Computed values

Crystal  Space group  System  Method  Remark  Result  experiment
Co8Al7  I4/mmm  -  r2SCAN meta-GGA  the magnetic order is undecided  largest atomic moment 1.73 μB; magnetisation 0.00 T; size of the spin polarisation at Fermi level 0.00 %; lead of parallel spins over the best other order -3 meV per magnetic atom  -
Mg2SiS4  Fd-3m  -  r2SCAN+rVV10  -  density 2.61 g/cm³; energy above competing phases 130 meV/atom; cohesive energy 4.17 eV/atom  -
MgIn4Al2SiP8  P2  -  the study of doping limits (r2SCAN+rVV10, against HSE06's band edges)  -  p-type doping limit above the valence-band top 1.09 eV; n-type doping limit below the conduction-band bottom 0.59 eV; lower doping limit 0.59 eV  -
Sc3Sb2Se  Immm  -  r2SCAN meta-GGA  -  shear modulus 46 GPa; Young's modulus 115 GPa  -
cryolite-type Na3ScF6  -  -  r2SCAN meta-GGA  -  volume 12.8 Å³ per atom  volume = 13.20 Å³/atom (diffraction)
MoO(OH)  I4/m  -  r2SCAN+U  -  volume 11.9 Å³ per atom  -
(211) Cs8PdI6 surface  Pm-3m  -  r2SCAN+rVV10  -  surface energy 0.22 J/m²  -
TiTaB3  Cmcm  -  GGA-PBEsol  -  calculated band gap 0.00 eV  -
La2SnO  Cmcm  -  HSE06 hybrid DFT  -  calculated band gap 0.00 eV  -
Zr6Nb2C7  P4332  H interstitial  r2SCAN meta-GGA  -  binding energy of one added H atom 0.89 eV; volume that one added H atom takes up -0.2 Å³; change of the cell's net moment with one H atom added 0.00 μB  -
(112) Sc4Ti2Cu8Be12Zn3 surface  I4/mmm  -  r2SCAN meta-GGA  -  surface energy 2.01 J/m²  -
CsGdRu4Si2As2  P4/mmm  -  r2SCAN meta-GGA  the magnetic order is undecided  magnetic moment 0.71 μB per atom  -
Ge2SiO6  P42/mnm  -  r2SCAN meta-GGA  -  formation energy -2.16 eV per atom  -
ZrIrZn  Cmcm  -  DFT-LDA  -  magnetic moment 0.00 μB per atom  -
Ag3CuS3  P63/m  no spin  r2SCAN meta-GGA  -  formation energy -0.01 eV per atom  -
Mn4Sb2O9  P-1  -  r2SCAN+U  -  free energy of adsorbed OH 0.85 eV; overpotential of oxygen evolution 0.33 V; free energy of the step from OH to O 1.56 eV  -
chalcopyrite CuAlSe2  I-42d  -  a learned potential, on slabs that it relaxed and DFT didn't  -  mean surface energy of the equilibrium shape, from slabs that a learned potential relaxed and DFT didn't 0.64 J/m²; share of the equilibrium shape on its main form of face, from slabs that a learned potential relaxed and DFT didn't 54 %; flatness of the equilibrium shape, from slabs that a learned potential relaxed and DFT didn't 1; elongation of the equilibrium shape, from slabs that a learned potential relaxed and DFT didn't 1.28; sphericity of the equilibrium shape, from slabs that a learned potential relaxed and DFT didn't 0.92  -
CaSiTeO6  P312  -  r2SCAN+rVV10  -  density 4.60 g/cm³; energy above competing phases -4 meV/atom; cohesive energy 5.33 eV/atom  -
Bi4Ti3O12  I4/mmm  -  r2SCAN meta-GGA  -  formation energy -2.23 eV per atom  -
Rb6Al3H4F11  P-42m  -  r2SCAN meta-GGA  -  density 2.80 g/cm³; energy above competing phases 21 meV/atom; cohesive energy 4.07 eV/atom  -
TaS2Cl2  C2/m  -  r2SCAN meta-GGA  -  shear modulus 13 GPa; Young's modulus 33 GPa  -
Wadsley–Roth Nb9VO25  -  -  r2SCAN meta-GGA  -  energy of the cheapest swap of two unlike atoms 1.07 eV  -
NaSr7O7F  P213  (100) surface  GGA-PBEsol  -  ionization energy 3.64 eV  -
Ba8Fe3GaS16  Pm  -  r2SCAN+rVV10  the magnetic order is undecided  largest atomic moment 3.24 μB; magnetisation 0.07 T; size of the spin polarisation at Fermi level 22 %; lead of parallel spins over the best other order -20 meV per magnetic atom  -